{"compound": "CoMnGe", "space_group": "P63/mmc", "system": "-2.25% strain along [11-20], no Poisson relaxation", "experiment": "CoMnGe (hexagonal Ni2In-type, P63/mmc): ordered moment 2.4 μB (for Mn, NMR)", "method": "HSE06", "density of electronic states g(E) within roughly 0.2 eV on either side of the Fermi level [states/eV per atom]": 0.264, "spin polarization P close to the Fermi level [%]": -16.17, "largest local magnetic moment (spin contribution) [Bohr magnetons]": 3.930}